Crystal, Symmetry, System, Theory, Remark, ΔHf [eV atom⁻¹], experiment
hexagonal hafnium(IV) silicate, No. 186, -, DFT-PBEsol, -, -3.12, "HfSiO4 (I41/amd): formation enthalpy -2050 kJ/mol, or -3.542 eV/atom (powder, 298 K, drop solution calorimetry)"
monoclinic Fe2CdSr3O6, No. 12, -, DFT-PBE, -, -1.89, -
Ga4PAs2Sb, Pm, -, DFT-PBE, -, -0.29, -
Bi2Sb4Te9, -, sheet, rSCAN, doubtful: it includes the strain energy of another functional's geometry, -0.16, -
orthorhombic Co4Fe3MnB4, No. 38, -, DFT-r2SCAN, doubtful: it includes the strain energy of another functional's geometry, -0.20, -
monoclinic AlGaNP, No. 8, -, DFT-PBEsol, -, -0.56, -
trigonal ordered Cd0.5Zn0.5Se, No. 156, -, DFT-PBEsol, -, -0.58, -
trigonal InScSe3, No. 156, -, PBE+D3(BJ), -, -1.09, -